Computed values

When ZrPbO3 (Pbam) is measured, the volume is 14.25 Å³/atom (300 K, diffraction). Within r²SCAN, ZrPbO3 (space group Pnma) is found to have a volume of 14.1 Å³ per atom.